DFT results

Calculations on L12 MnPt3 with PW91 (remark: doubtful) yield a N(E) within ~0.2 eV of EF of 0.790 states/eV per atom and an avg. Fermi velocity vF of 3.952 10⁵ m/s. Calculations on cristobalite-type germanium oxide in P41212, #92 with MACE-MPA-0+D3(BJ) (machine-learned potential) yield a cell volume per atom of 15 Å³/atom. In experiments on GeO2 (P42/mnm), the volume is 9.20 Å³/atom (diffraction).